According to Boltzmann equation in r²SCAN, Pt₂IrTeSe₅ (P2/m, #10) (remark: without scattering by electrons) has a lattice thermal conductivity anisotropy κ_max/κ_min at room temperature (r2SCAN) of 13.0, a κ_lat along the lowest-conductivity axis (T = 300 K, r²SCAN) of 2.94 W/m·K and an average lattice thermal conductivity at room temperature from the Boltzmann transport equation with r2SCAN of 19.44 W/m·K. At the r²SCAN level, the (010) surface plane of RaTl (Cmcm, #63) shows a work function Φ of 2.23 eV. According to r²SCAN+rVV10, CuHgCdZnAlTe₅ (P1, #1) has a bulk modulus B of 50 GPa. At the r²SCAN level, SiP₃H (R3, #146) shows a modulus of rigidity (G) of 22 GPa and a modulus of elasticity of 57 GPa. At the r²SCAN+rVV10 level, Ru₃PdIn₄ (Im-3m, #229) shows a modulus of rigidity (G) of 78 GPa and a modulus of elasticity of 205 GPa. At the r²SCAN, from the optical spectrum level, Li₃MgS₈ (R-3, #148) (wavelength: 633, thickness: 10) shows a free-carrier plasma frequency ωp of 1.41 eV. According to Boltzmann equation in PET-MAD, on a structure that the potential relaxed and DFT didn't, BiRuSe (P21/c) (temperature: 300) has an orientationally averaged κph at room temperature from the BTE with MLIP force constants of 11.45 W/m·K, a phonon thermal conductivity in the direction of highest conductivity at room temperature from Boltzmann transport calculations with an ML potential of 11.82 W/m·K, a phonon thermal conductivity κph in the direction where it is lowest, from the Boltzmann equation with an ML potential at room temperature of 11.11 W/m·K, a max-to-min anisotropy ratio of the phonon thermal conductivity at room temperature from BTE calculations with a machine-learned force field of 1.06, an average isotopically pure lattice thermal conductivity at room temperature (BTE, machine-learning potential) of 11.70 W/m·K and a mean frequency-normalised phonon linewidth at room temperature from MLIP-based Boltzmann transport of 0.42 %. At the r²SCAN level, Ir₄Pt₄BeSi₃ (P-43m, #215) shows a modulus of rigidity (G) of 81 GPa and a modulus of elasticity of 219 GPa. At the HSE06+D3 level, BeSiS₃ (Cmc2₁, #36) shows a calculated energy band gap of 2.47 eV. At the r²SCAN level, Cu₂₄MgAl₇S₃₂ (Cmm2, #35) shows a smallest principal plasma frequency ħω_p of 2.32 eV, an Ep,mid/Ep,max of the three principal plasma energies of 0.81, a fraction of incident solar radiation absorbed by a flat surface of 49 %, a T_vis (daylight, 200 nm thick film) of 25 %, a plasmonic figure of merit −ε′/ε″ at 555 nm of 0.00 and a power reflection coefficient at 555 nm of 3 %. At the Boltzmann equation in r²SCAN level, CaAl₂CO₂ (P-3m1, #164) (temperature: 300) shows an average lattice thermal conductivity at room temperature from the Boltzmann transport equation with r2SCAN of 25.87 W/m·K, a κ_lat along the lowest-conductivity axis (T = 300 K, r²SCAN) of 25.6 W/m·K, a ratio of κL in the most conductive direction to that in the least conductive at room temperature (Boltzmann transport, r²SCAN) of 1.02, a r2SCAN Boltzmann-equation mean phonon linewidth relative to frequency at room temperature of 1.20 % and a relative coherence contribution to the lattice thermal conductivity at room temperature (BTE, r2SCAN) of 1.00 %. At the r²SCAN level, the (010) surface of ScMg3Al5C6 (Cm) shows an E_surf of 2.38 J m⁻². In experiments on BaTe (cubic, Fm-3m), the ionisation energy is 4.8 eV (298 K, photoelectric threshold). According to r²SCAN, the (100) surface of rock-salt BaTe (Fm-3m) has an ionization potential of 4.51 eV. According to r²SCAN+rVV10, the (021) surface plane of K₂Cu₃Se₃ (Cmc2₁, #36) has an E_surf of 0.34 J m⁻². At the r²SCAN level, LiAl₂PS₂ (I-4m2, #119) shows a calculated energy band gap of 2.69 eV. Experiment gives Ca3V2O8 (R3c) a formation enthalpy of -3782.5 kJ/mol (298 K). At the r²SCAN+rVV10 level, Ca₃V₂O₈ (C2/m, #12) shows a heat of formation of -3.12 eV/atom. At the r²SCAN level, SrNi₃As₃ (Pm-3n, #223) shows a net magnetization of 0.00 μB/atom. According to r²SCAN, TlYTe₄ (I4/mcm, #140) has a calculated Eg (direct) of 1.31 eV. According to r²SCAN, Pa2Fe3Co (Cm) has a heat of formation of 0.01 eV/atom. According to r²SCAN+rVV10, AlHf₃S₆ (C2/m, #12) has a ⟨ε2^inter⟩ (λ = 800–2500 nm) of 13.0, an average C_abs/V of a small sphere in water (λ = 700–1350 nm) of 15.2 μm² per μm³ and an average C_abs/V of a small sphere in water (λ = 400–700 nm) of 13.9 μm² per μm³. According to r²SCAN, Sc₂InS₄ (Fd-3m, #227) has a heat of formation of -1.71 eV/atom. According to r²SCAN+rVV10, CdTe₄ (P4₂/m, #84) has a net magnetization of 0.00 μB/atom. According to harmonic phonons in HSE06+D3 (as a correction to r²SCAN+rVV10's), VO(BO3) (P3) has a phonon ω_min over cell-doubling q (HSE06, < 0 if imaginary) of -44 cm^-1, a highest zone-centre mode wavenumber from HSE06 neglecting LO/TO splitting of 1225 cm^-1, a minimum phonon frequency ω_min from the HSE06 hybrid functional (negative if imaginary, otherwise 0) of -44 cm^-1, a HSE06 frequency of the softest zone-centre optic mode (negative when imaginary) of 108 cm^-1 and a HSE06 maximum phonon frequency ω_max of 1476 cm^-1. According to r²SCAN, CaMg2P2 (P63/mmc) has a density of 2.30 g/cc, an energy relative to the most stable decomposition products of 57 meV atom⁻¹ and an atomisation energy per atom of 3.55 eV/atom. According to r²SCAN, Ba₂Ni₂Cu (P-3m1, #164) has an energy relative to the most stable decomposition products of 3 meV atom⁻¹ and an atomisation energy per atom of 3.48 eV/atom. According to r²SCAN, the (001) surface of TiPdPb (I-4c2) has an E_surf of 1.04 J m⁻². According to r²SCAN, for the best-conducting or the mean polarisation, Lu₃AsSeS (Imm2, #44) (wavelength: 633, thickness: 10) has a first plasmon energy Ep (best-conducting or mean polarisation) of 2.06 eV. According to r²SCAN, the (001) surface plane of Cu₂SiTe₃ (Cc, #9) (remark: may be polar) has an E_surf of 0.39 J m⁻². According to r²SCAN+rVV10, Ca₂BiMnSe₄ (P4/mmm, #123) has a mean atomic volume of 25.4 Å³ per atom. According to r²SCAN, Ba₆Hf₅TiO₁₈ (C2/m, #12) has a heat of formation of -3.61 eV/atom. At the an optimally tuned hybrid (PBE-based) level, PtGeS (Pca2₁, #29) shows a tuned amount of Fock exchange in the short range of 17.7 % and a Wannier function spread (tuning orbital) of 4.82 Å². Measurements on Si (Fd-3m) find a volume of 20.02 Å³/atom (diffraction). According to r²SCAN, at 300 K with vibrations, 4H-Si (P63/mmc) has an equilibrium volume at room temperature (r2SCAN + phonons) of 20.27 Å³ per atom.